Q: What does HISS give for the (001) surface of BaCu2HfSe4 (space group I222) (8.5 Å film)?
A: The ionisation energy is 6.38 eV.

Q: What does M06 give for Cu2Ga2Se3Te (space group C2)?
A: The theoretical largest Eg near the Fermi energy is 1.870 eV and the theoretical occupied-unoccupied gap is 1.870 eV.

Task: estimate the PBEsol result for MgSc6Sn (space group P-6m2).
Answer: formation energy -0.24 eV per atom

Task: estimate the PBEsol result for MgHg2SSe2(010) surface (space group Cmc2_1) (slab thickness = 3.6 Å).
Answer: ionisation energy 5.56 eV

Task: estimate the r2SCAN+D3(BJ)-ATM result for Mo substituting for Ta in HfTaSe (space group P4/nmm) (1 in 8).
Answer: substitutional energy -0.04 eV

Task: estimate the r2SCAN result for Ag6Al(11-20) surface (space group R-3) (slab thickness = 3.8 Å) (remark: doubtful).
Answer: density of states within about 0.2 eV of the Fermi energy 0.286 states/eV per atom

Task: estimate the GAM result for Ag3GeS4 (space group Pmn21).
Answer: theoretical band-gap energy 0.00 eV

Q: What does mBJ give for LiIO3 (space group P3)?
A: The theoretical largest Eg near the Fermi energy is 4.800 eV and the theoretical occupied-unoccupied gap is 4.800 eV.
Experimentally, LiIO3 (P63) has a band gap of 4.37 eV (room-temperature experimental gap).

Q: What does WC give for Ta4SnC2P(11-20) surface (space group P-6m2) (slab thickness = 4.9 Å) (remark: doubtful: it includes the strain energy of another functional's geometry)?
A: The E_surf is 2.58 J m⁻².

Q: What does PBEsol give for the (001) surface of Fr5HF4 (space group I4/m) (9.2 Å film)?
A: The ionisation energy is 3.20 eV.

Q: What does BEEF-vdW give for Mg4Zr4Pd7Pt (space group Cm)?
A: The density of states within about 0.4 eV of the Fermi energy is 0.654 states/eV per atom and the excess enthalpy over a mechanical mixture of P63/mmc MgZrPd2 and P63/mmc MgZrPt2 is -6.030 meV/atom.

Task: estimate the r2SCAN result for MnSn(10-10) surface (space group P6/mmm) (slab thickness = 12.3 Å).
Answer: mean NN distance 2.694 angstrom, z_max − z_min of the slab's atomic positions 11.31 angstrom and separation of the closest pair of atoms 2.600 angstrom

Task: estimate the r2SCAN result for the (11-20) surface of SnSi3C2Ge2 (space group P3m1) (7.2 Å film).
Answer: theoretical Eg (direct) 0.547 eV

Task: estimate the r2SCAN result for a 2D form of Ga2TeSe (space group P6_3mc) (thickness of 2 layers).
Answer: theoretical Eg (direct) 1.378 eV
Measurements on GaTe0.5Se0.5 (alloy, monoclinic, C2/m) find a band gap of 1.8 eV (nanostructure, photoluminescence).

Task: estimate the optB88-vdW result for CaScTaIr2(100) surface (space group I-4m2) (slab thickness = 4.3 Å).
Answer: theoretical band-gap energy 0.00 eV

Q: What does r2SCAN+D3(BJ) give for substitutional lithium on the tin site in 2H-SnS2 (space group P-3m1) (1 out of 9) (remark: doubtful: the moment doesn't fit the electron count, so bands are partly filled on this k-mesh)?
A: The theoretical largest Eg near the Fermi energy is 1.016 eV and the theoretical occupied-unoccupied gap is 0.000 eV.
Measurements on undoped SnS2 (berndtite, P-3m1) find a band gap of 2.1 eV.

Task: estimate the HSE06 result for a neutral vacant indium site (next to 2 Ge and 4 S) in In4GeS3 (space group I4/mmm) (simulation box of 32 atoms).
Answer: density of states within about 0.4 eV of the Fermi energy 0.183 states/eV per atom

Task: estimate the HSE06 result for substitutional chlorine on the tellurium site (next to 6 Sb) in GeSb2Te4 (space group R3m) (1 out of 28) (remark: doubtful).
Answer: theoretical largest Eg near the Fermi energy 0.479 eV and theoretical occupied-unoccupied gap 0.000 eV

Task: estimate the r2SCAN result for a neutral vacant arsenic site (site 2 of 6) in In6AlAs6Sb (space group R3m) (simulation box of 42 atoms).
Answer: mean outward relaxation of the nearest neighbours around the defect -0.372 angstrom and largest displacement of a host atom 0.450 angstrom

Q: What does PBEsol+DMFT give for a neutral vacant manganese site (next to 2 Co, 9 Ni and 1 Pt) in Mn3Co2Pt2Ni5 (space group Pm) (simulation box of 24 atoms)?
A: The maximum PM-phase persistent d-shell moment is 3.647 μ_B and the highest instantaneous on-site magnetic moment of the d electrons is 3.794 μ_B.

Task: estimate the MACE-MPA-0 (machine-learned potential) result for neutral scandium on the platinum site (site 2 of 3) in La2ScPt4Ga3 (space group P-4m2) (relative to the pure elements, supercell of 30 atoms).
Answer: defect formation energy 0.72 eV

Task: estimate the SOGGA result for substitutional arsenic on the germanium site in La2Co2GeSi (space group P4mm) (1 out of 4).
Answer: total spin magnetic moment of the cell 3.226 μ_B and largest local magnetic moment (spin contribution) 0.511 μ_B

Q: What does LDA give for a (100) film of CaBi2F8 (about 8 Å thick (on the ordered crystal's own axes), with H for the outermost F)?
A: The ionisation energy is 5.83 eV.

Task: estimate the LDA result for ScCo4Sb2 (space group P4_2/mnm).
Answer: magnetic moment 0.49 μB/atom

Q: What does HSE06 give for Ag9Cu(110) surface (space group P4/m) (slab thickness = 9.0 Å) (remark: doubtful: it includes the strain energy of another functional's geometry)?
A: The E_surf is 0.97 J m⁻².

Task: estimate the r2SCAN+rVV10 result for Zr3PtRhPdAlIn2 (space group Pm) (remark: doubtful: it includes the strain energy of another functional's geometry).
Answer: excess enthalpy over a mechanical mixture of Amm2 Zr3Rh2PdAlIn2 and Amm2 Zr3Pt2PdAlIn2 -8.163 meV/atom

Task: estimate the HSE06 result for a neutral gallium self-interstitial in WGa4 (space group Im-3m) (W-rich environment, 25 atoms per supercell) (remark: doubtful: it includes the strain energy of another functional's geometry).
Answer: defect formation energy 1.05 eV

Q: What does r2SCAN0 give for a neutral O vacancy (site 2 of 6) in Cd3InAlO6 (space group R3m) (33-atom cell)?
A: The theoretical largest Eg near the Fermi energy is 1.101 eV and the theoretical occupied-unoccupied gap is 1.101 eV.

Q: What does GAM give for a neutral gold self-interstitial in Sr2AuBi (space group P4/mmm) (simulation box of 32 atoms)?
A: The density of states within about 0.4 eV of the Fermi energy is 0.394 states/eV per atom.

Q: What does r2SCAN+SOC give for As substituting for Si (next to 3 Si, 5 Ta and 2 V) in Ta4V2Si5 (space group C2/c) (1 in 20)?
A: The density of states within about 0.4 eV of the Fermi energy is 0.525 states/eV per atom.

Q: What does TASK give for Si substituting for Sb (site 1 of 4) in InAl3Sb4 (space group R3m) (25% Si)?
A: The theoretical largest Eg near the Fermi energy is 1.253 eV and the theoretical occupied-unoccupied gap is 0.000 eV.

Q: What does HSE06 give for LaNiCuGa(11-20) surface (space group R3m) (slab thickness = 10.5 Å)?
A: The density of states within about 0.2 eV of the Fermi energy is 0.614 states/eV per atom.